crystal  space group  system  method  remark  result  expt.
Eu₅Sn₂As₆  Pbam, No. 55  -  PBE+U  -  volume 28.9 Å³ per atom  volume = 27.68 Å³/atom (150 K, diffraction)
3R-calcium disilicide  R-3m, No. 166  +2.4% biaxial strain in the (0001) plane, other dimensions held  PET-OMat-S (machine-learned potential)  without LO-TO splitting  top optical phonon 377 cm⁻¹  unstrained CaSi2 (layered Zintl phase, R-3m): highest zone-centre phonon = 415 cm⁻¹ (powder, Raman spectroscopy)
Ti₃NiSi₄  Pm, No. 6  -  PBEsol  -  lattice constant a 4.940 Å; lattice constant b 3.869 Å; lattice constant c 5.906 Å; density 4.751 g/cm³; mean distance to the nearest neighbour 2.427 Å; β of the conventional cell 103.1 °  -
GdPtHgMg  F-43m, No. 216  on the lattice of GdPtHgCd  PBEsol  -  density of states within about 0.2 eV of the Fermi level 0.630 states/eV per atom; mean Fermi velocity 6.511 10⁵ m/s; spin polarisation near the Fermi level -6.42 %; largest spin moment on one atom 6.982 μB  -
SrCaZr2O6  Imm2  on the lattice of SrCaRu2O6  r²SCAN  -  theoretical smallest direct gap 4.498 eV  -
LuAg₂NiO₄  C2/m, No. 12  -  SevenNet-0 (machine-learned potential)  -  lowest optical phonon at the zone centre (negative if imaginary) 46.30 cm⁻¹  -
TiMo  R-3m  -  LDA  -  density of states within about 0.2 eV of the Fermi level 1.277 states/eV per atom; mean Fermi velocity 4.088 10⁵ m/s  -
AlN  F-43m  -  r²SCAN  -  bulk modulus 213 GPa  AlN (wurtzite, P63mc): bulk modulus = 210 GPa (300 K, adiabatic, derived from single-crystal stiffnesses)
Ge2SSe3  C2  -1.6% uniaxial strain along [001]  PBE  -  theoretical smallest direct gap 1.817 eV  -
MoReS4  P-3m1  -  PBE  doubtful: it includes the strain energy of another functional's geometry  energy of formation -0.61 eV per atom  -
HfZr₂O₆  C2, No. 5  -1.2% uniaxial strain along [100]  PBE  -  volume 25.3 Å³ per atom  -
InGaAsSb  R3m, No. 160  +3.6% biaxial strain in the (0001) plane, other dimensions held  PBE  without LO-TO splitting  top optical phonon 192 cm⁻¹  -
TaNb₃S₈  P-6m2, No. 187  -  PET-OMat-S (machine-learned potential)  doubtful: it includes the strain energy of another functional's geometry  energy of formation -1.02 eV per atom  -
Co₂PtNi₅  P4/mmm, No. 123  -  PBEsol  -  density of states within about 0.2 eV of the Fermi level 1.436 states/eV per atom; spin polarisation near the Fermi level -76.38 %; largest spin moment on one atom 1.739 μB  -
CaMg2AsBi  P3m1  -  PW91  doubtful: it includes the strain energy of another functional's geometry  energy of formation -0.73 eV per atom  -
beta-mercury sulfide  F-43m, No. 216  -  MACE-MPA-0+D3(BJ) (machine-learned potential)  without LO-TO splitting  top optical phonon 169 cm⁻¹  HgS (F-43m): highest zone-centre phonon = 177 cm⁻¹ (film, optical spectra)